Simulation summary

Formula & Symmetry & System & Functional & Remark & Result & experiment \\
\hline
Cs2TiBrI5 & I4mm & - & r2SCAN meta-GGA & doubtful & m_h* (harmonic average over directions) 0.883 m_0 & - \\
titanium palladium silicide (TiPdSi2) & Pmc2_1 & -1.5% (001) biaxial strain & PET-OMat-S (machine-learned potential) & - & volume per atom 14.8 Å³ per atom & - \\
niobium vanadium nitride (NbVN2) & P-6m2 & - & r2SCAN meta-GGA & - & heat of formation -1.31 eV per atom & - \\
BiSBr & - & sheet, ε_biax = +1.5% in plane & r2SCAN meta-GGA & - & conduction band minimum below the vacuum level 5.19 eV & - \\
tin silicide (SnSi13) & R3 & - & PET-OMAD-S (machine-learned potential) & - & lowest optical phonon frequency at Γ (imaginary shown as negative) 99.48 cm^-1 & - \\
strontium calcium fluoride (SrCa2F6) & P-3m1 & - & revPBE+D3(BJ) & - & calculated minimum direct band gap 7.353 eV & - \\
anti-Ruddlesden-Popper Ca4Sb2O & I4/mmm & -3% biaxial strain in the (001) plane & DFT (PBEsol) & - & lattice parameter a 4.510 angstrom; unit cell dimension c 16.44 angstrom; mass per unit volume 4.170 g/cm³; average nearest-neighbor distance 2.658 angstrom; min. Sb–1NN distance 3.172 angstrom; largest Sb–ligand distance in the first coordination shell 3.220 angstrom & unstrained Ca4Sb2O (I4/mmm): a = 4.677 Å \\
RuIn3 & P42/mnm & +3.6% biaxial strain in the (001) plane & r2SCAN meta-GGA & - & lattice parameter a 7.283 angstrom; unit cell dimension c 7.009 angstrom; mass per unit volume 7.960 g/cm³; average nearest-neighbor distance 2.709 angstrom; min. Ru–1NN distance 2.696 angstrom; largest Ru–ligand distance in the first coordination shell 3.225 angstrom & unstrained RuIn3 (P42/mnm): a = 6.995, c = 7.236 Å (powder X-ray diffraction) \\
Nb2MoReSeS7 & - & sheet, +1.5% biaxial strain in its plane & DFT (PBEsol) & doubtful & electron work function 5.48 eV & - \\
ScInO3 & C2/m & on the lattice of ScGaO3 & DFT (PBE) & - & calculated minimum direct band gap 2.420 eV & - \\
KNO3 & R32 & - & DFT-LDA & - & E − E(Pnma) 30.58 meV/atom & - \\
SnGeCO & R3m & - & revPBE & doubtful: it includes the strain energy of another functional's geometry & heat of formation 0.11 eV per atom & - \\
SnZnSeTe & P4/mmm & - & DFT-LDA & - & volume per atom 24.1 Å³ per atom & - \\
TiSi4C5 & R3m & - & SevenNet-0 (machine-learned potential) & - & heat of formation -0.27 eV per atom & - \\
Nb3CO2 & P-3m1 & - & MACE-MPA-0 (machine-learned potential) & - & C11 272.3 GPa; C12 175.7 GPa; C13 179.2 GPa; C33 243.3 GPa; C44 -92.63 GPa & - \\
tungsten tantalum silicide (W2TaSi6) & Fmmm & - & SevenNet-0 (machine-learned potential) & - & heat of formation -0.40 eV per atom & - \\
magnesium iron gallium oxide (Mg2FeGaO5) & Ima2 & - & PBE+U & - & lattice parameter a 13.82 angstrom; unit-cell edge length b 5.277 angstrom; unit cell dimension c 5.315 angstrom & - \\
PbCd5S2Se4 & Cm & +1.5% [010] uniaxial strain, lateral dimensions fixed & DFT (PBEsol) & - & CBM effective mass 0.20 m_0 & - \\
LaLuCO & R3m & - & DFT (PBEsol) & - & volume per atom 16.0 Å³ per atom & - \\
ZrOS & P-4m2 & at 5 GPa & PBE0@PBE & - & calculated minimum direct band gap 3.670 eV & - \\
hafnium molybdenum ruthenium silicide (Hf2MoRu3Si3) & Amm2 & - & BLYP & - & volume per atom 15.9 Å³ per atom & - \\
KLuHf2O6 & Pmm2 & - & RPBE & doubtful: it includes the strain energy of another functional's geometry & heat of formation -2.90 eV per atom & - \\
Nb-Ru-Al compound NbRu2Al & Fm-3m & - & LAK & - & average DOS within approximately ±0.2 eV of the Fermi level 0.022 states/eV per atom & - \\
Ag-Cu-Al compound AgCuAl4 & P4/mmm & - & MACE-MPA-0 (machine-learned potential) & - & bulk modulus B 73 GPa & - \\
Mn2SeTe & P-6m2 & - & DFT (PBEsol) & doubtful & average DOS within approximately ±0.2 eV of the Fermi level 0.242 states/eV per atom & - \\
WMoN2 & Pmm2 & -3% biaxial strain in the (100) plane & MACE-MPA-0 (machine-learned potential) & - & E_strained − E_unstrained 48.62 meV/atom; average in-plane normal stress (+ tensile, − compressive) -27.34 GPa & - \\
KCaCO3F & P-6m2 & cell parameters taken from KSrCO3F & DFT (PBE) & - & lowest optical phonon frequency at Γ (imaginary shown as negative) -95.01 cm^-1; average electronic part of the relative permittivity 2.299; directionally averaged long-wavelength refractive index 1.516; birefringence Δn (n_e − n_o) -0.131 & - \\
Ru-Cu-Al compound RuCuAl2 & Cmme & uniaxial strain ε = +1.2% along [100] & vdW-DF-C09 & - & calculated band gap E_g 0.00 eV & - \\
Ce3Sn & Pm-3m & - & SevenNet-l3i5 (machine-learned potential) & - & heat of formation -0.42 eV per atom & - \\
magnesium cobalt titanium oxide (MgCoTi2O6) & R3 & uniaxial strain ε = +3.6% along [1-100] & HSEsol & - & calculated band gap E_g 3.64 eV & - \\
NaIF2 & R-3m & - & DFT (PBEsol) & without LO-TO splitting & highest Γ-point phonon frequency 482 cm^-1 & - \\
strontium nickel tungsten oxide (Sr2NiWO6) & P4/mbm & - & DFT (PBEsol) & - & mass per unit volume 7.112 g/cm³; average nearest-neighbor distance 2.042 angstrom; lattice parameter a 5.468 angstrom; unit cell dimension c 8.025 angstrom & Sr2NiWO6 (tetragonal double perovskite, I4/m): density 6.97 g/cm³ (powder, nanostructure, 292 K, X-ray density, nanocrystalline, 49 nm crystallites, XRD Rietveld refinement) \\